1T-HfSe2 [P-3m1], +0.5% uniaxial strain along [0001] by HSE06+D3(BJ) => theoretical E_g (direct) 2.242 eV; vs experiment: unstrained HfSe2 (1T, P-3m1): smallest direct gap 2.02 eV (reflectivity)
GaBNAs [P-6m2] by MS-PBEl => theoretical E_g (direct) 0.415 eV
Cs2BeO2 [I4/mmm] by GW (G0W0 from HSE06) => theoretical E_g (direct) 5.304 eV
2H-SiC [P63mc], +2.4% uniaxial strain along [1-100], other dimensions held by evGW0@r²SCAN => theoretical E_g (direct) 5.036 eV; vs experiment: unstrained SiC (3C, F-43m): smallest direct gap 6.0 eV (298 K)
C [Fd-3m] by DFT-LDA => theoretical E_g (direct) 5.568 eV; vs experiment: smallest direct gap 7.3 eV (diamond, Γ25'v to Γ15c)
CsTlGeCl5Br [Imm2] by r²SCANh => theoretical E_g (direct) 2.853 eV
cuprite Cu2O by hybrid DFT (HSE06) => theoretical E_g (direct) 2.071 eV; vs experiment: band gap 2.17 eV (cuprite)
Li2LaRhO4 [P2/m] by M06-HF => theoretical E_g (direct) 11.15 eV
HfSn3S7Se [P3m1] by TPSS => theoretical E_g (direct) 1.375 eV
GeC [P42/mnm], in the unit cell of SiC by hybrid DFT (HSE06) => theoretical E_g (direct) 3.495 eV
2H-YCuO2, external pressure of 10 GPa by PBE0 => theoretical E_g (direct) 4.947 eV
BaSr3O4 [Pm-3m] by N12-SX => theoretical E_g (direct) 4.015 eV
Sc5Ga3N8 [Immm] by DFT (r2SCAN) => theoretical E_g (direct) 1.073 eV
Cs6OPo2 [P-3m1] by DFT (r2SCAN) => theoretical E_g (direct) 1.911 eV
CdZn3S3Se [R3m], in the unit cell of MgZn3S3Se by hybrid DFT (HSE06) => theoretical E_g (direct) 2.464 eV
InGa4As5 [I-4m2], on the lattice of InGa4P5 by DFT (PBEsol) => theoretical E_g (direct) 0.899 eV; vs experiment: Ga0.8In0.2As (alloy, F-43m): band gap 1.13 eV (film, 300 K, direct; epitaxial single crystal on (100) GaAs, n = 1e17-1e18 cm-3, electroreflectance)